DFT (PBE) predicts that hexagonal CrTaS4 (P-6m2) (on the lattice of CrTaSe4) has a magnetization M of 0.33 μ_B/atom.
DFT (PBE) predicts that tetragonal HfO2 (hafnium oxide) (P42/nmc) has a formation energy per atom of -3.41 eV atom⁻¹. As measured, HfO2 (phase not stated) has a formation enthalpy of -1113 kJ/mol (298 K).
MACE-MPA-0 (machine-learned potential) gives monoclinic NiPt3Si4 (Pm) (-2.4% biaxial strain in the (001) plane) a V/N of 14.2 Å³ per atom.
DFT (PBE) predicts that CaCN2 (R-3m) (+1.2% uniaxial strain along [11-20]) has a hole effective mass (harmonic mean over directions) of 0.879 m₀, a strain energy of 0.431 meV/atom and a uniaxial tensile stress (negative in compression) of 0.893 GPa.
DFT-LDA predicts that CoZnSiO4 (Imma) has a calculated band gap Eg of 0.21 eV.
DFT (PBE) predicts that SmO (Fm-3m) (at 6 GPa) has a V/N of 15.2 Å³ per atom. When SmO (Fm-3m) at ambient pressure is measured, the volume is 15.52 Å³/atom (diffraction).
DFT (PBE) predicts that tetragonal Ru4RhCoAl6 (P4mm) (+0.75% biaxial strain in the (001) plane) has a DOS near EF (about ±0.4 eV) of 0.549 states/eV per atom, a strain energy of 1.792 meV/atom and a mean biaxial stress (tension positive) of 2.600 GPa.
r2SCAN meta-GGA gives rhombohedral ZrSnGeSi3N8 (R3m) (+2.4% uniaxial strain along [0001], other dimensions held) a hole effective mass (harmonic mean over directions) of 0.370 m₀, a strain energy of 6.127 meV/atom and a uniaxial tensile stress (negative in compression) of 7.703 GPa.
DFT (PBEsol) predicts that Fe6GaSn (P4/mmm) (at 10 GPa) has a length of lattice vector a of 3.645 Å, a lattice parameter c of 7.114 Å, a theoretical density of 9.198 g/cm³, a mean nearest-neighbour distance of 2.510 Å, a shortest Sn nearest-neighbour distance of 2.577 Å and a longest Sn–X distance (X = first-shell neighbor) of 2.607 Å.
revPBE predicts that orthorhombic ZrTi2VSi4 (Pmmm) (remark: doubtful: it includes the strain energy of another functional's geometry) has a formation energy per atom of -0.42 eV atom⁻¹.
PET-OMat-S (machine-learned potential) predicts that monoclinic Sb6Al2N7P (Cm) has a formation energy per atom of 0.14 eV atom⁻¹.
r2SCAN meta-GGA predicts that tetragonal HfZr2TiO8 (I-42m) (-1% biaxial strain in the (110) plane) has a lowest zone-centre optic mode frequency (negative when imaginary) of 94.38 cm^-1.
MS2 gives a sheet of MoTe2 an E_vac − E_VBM of 5.00 eV.
DFT-LDA gives trigonal CrMnP2 (P-3m1) a V/N of 11.7 Å³ per atom.
DFT (PBE) gives trigonal Cd2Zn6S5Se3 (P3m1) (+1% biaxial strain in the (11-20) plane) an average electron effective mass of 0.13 m₀.
PET-OMat-S (machine-learned potential) gives monoclinic CoPd3GeSi3 (Pm) a V/N of 14.6 Å³ per atom.
r2SCAN meta-GGA predicts that trigonal Hf3V3Al6C10 (P-3m1) has a calculated band gap Eg of 0.00 eV.
DFT (PBE) predicts that orthorhombic PtSi (Pnma) (+1.6% uniaxial strain along [001]) has a DOS near EF (about ±0.2 eV) of 0.241 states/eV per atom, a strain energy of 2.184 meV/atom and a uniaxial tensile stress (negative in compression) of 2.835 GPa.
Buckingham (force field) gives bronze-phase titanium dioxide a V/N of 11.9 Å³ per atom. Experimentally, TiO2 (P42/mnm) has a volume of 10.41 Å³/atom (diffraction).
PET-OMAD-S (machine-learned potential) predicts that tetragonal Na2AuInP2 (P-4m2) has a formation energy per atom of -0.22 eV atom⁻¹.
GFN1-xTB (tight binding) gives β-silicon nitride (+1.6% uniaxial strain along [0001]) a V/N of 11.4 Å³ per atom. Measurements on unstrained Si3N4 (P63/m) find a volume of 10.40 Å³/atom (295 K, diffraction).
PET-OMat-S (machine-learned potential) gives Hf3GeO8 (P-4m2) a V/N of 11.1 Å³ per atom.
Stillinger-Weber (force field) gives Cd3Hg3Se2Te4 (P3m1) a V/N of 31.8 Å³ per atom.
DFT-LDA gives IrCu (Cmmm) a formation energy per atom of 0.22 eV atom⁻¹.